Simulation summary

We ran PBE+D3(BJ) on Hg<sub>Mg</sub><sup>0</sup> (8-fold site) in hexagonal ordered Mg<sub>0.625</sub>Hg<sub>0.375</sub> in P6<sub>3</sub>/mcm (32-atom cell, Mg-rich) (remark: doubtful: it includes the strain energy of another functional's geometry) and found that its defect formation energy is 0.94 eV.
We ran rev-vdW-DF2 on a sheet of 1T-TaS2 in P-3m1 (4 layers) and found that its WF is 5.30 eV. When TaS2 (P-3m1) is measured, the work function is 5.2 eV.
When a sheet of NbWTe3S is calculated with LDA, the average nearest-neighbour interatomic distance is 2.570 Å, the separation of the outermost nuclei along the surface normal is 3.885 Å, the unit cell dimension a is 3.329 Å, the b is 5.987 Å, the average distance d<sub>avg</sub> from S to the 3 nearest atoms is 2.393 Å and the average distance d<sub>avg</sub> from Te to the 3 nearest atoms is 2.756 Å.
We ran PBE+U on rutile TiO2 in P42/mnm and found that its computed largest energy gap near the Fermi level is 2.256 eV and its computed energy separation between the highest filled and lowest empty states is 2.256 eV. When it is measured, the band gap is 3.05 eV (rutile, approximate).
When the (11-20) face of hexagonal AgAl in P-6m2 (8.9 Å film) is calculated with r²SCAN (remark: doubtful), the density of states within about 0.2 eV of the Fermi energy is 0.412 states/eV per atom.
When the (001) surface of Nb2CN in Pmmn (18.8 Å film) is calculated with r²SCAN (remark: doubtful: it includes the strain energy of another functional's geometry), the surface energy per unit area is 1.92 J/m^2.
We ran r2SCAN+D3(BJ)-ATM on the (001) face of orthorhombic Ru<sub>2</sub>Pt in Immm (16.5 Å film) and found that its WF is 4.33 eV.
When the (100) surface of RhNiAs in P4/nmm (8.9 Å film) is calculated with r²SCAN (remark: doubtful: it includes the strain energy of another functional's geometry), the surface energy per unit area is 1.65 J/m^2.
We ran GGA-PBEsol on the (11-20) face of rhombohedral Si<sub>2</sub>CGe in R3m (8.4 Å film) (remark: doubtful: the cells may differ in a second way, such as a distortion that only some of them made, so their differences needn't come from the stated change) and found that its surface energy per unit area is 0.65 J/m^2.
We ran BLYP on V<sub>Hf</sub><sup>0</sup> in hexagonal HfWN<sub>2</sub> in P-6m2 (36-atom cell) and found that its density of states within about 0.4 eV of the Fermi energy is 0.218 states/eV per atom.
We ran GGA-PBEsol on the (001) face of TiN (8.4 Å film) and found that its average nearest-neighbour interatomic distance is 2.034 Å, its film thickness t from the outermost nuclear positions is 6.410 Å and its shortest interatomic distance is 1.966 Å.
When the (11-20) face of trigonal MgAl<sub>2</sub> in P-3m1 (5.9 Å film) is calculated with vdW-DF-C09 (remark: doubtful), the density of states within about 0.2 eV of the Fermi energy is 0.488 states/eV per atom.
We ran r2SCAN+D3(BJ) on a neutral In vacancy (site 3 of 6) in In6PAs5 in Cm (36-atom cell) and found that its computed largest energy gap near the Fermi level is 0.285 eV and its computed energy separation between the highest filled and lowest empty states is 0.000 eV.
We ran PET-OMat-S (machine-learned potential) on V<sub>Th</sub><sup>0</sup> in hexagonal ThRu<sub>3</sub>B<sub>2</sub> in P6/mmm (36-atom cell, from the pure elements) and found that its defect formation energy is 2.58 eV.
We ran r²SCAN on the (110) surface of NbW2CrP2 in P4mm (6.8 Å film) (remark: doubtful) and found that its WF is 4.69 eV.
We ran r²SCAN on tetragonal ordered Ga<sub>0.125</sub>Al<sub>0.875</sub>As in P-4m2 and found that its unit cell dimension a is 8.028 Å and its unit-cell edge length c is 5.677 Å.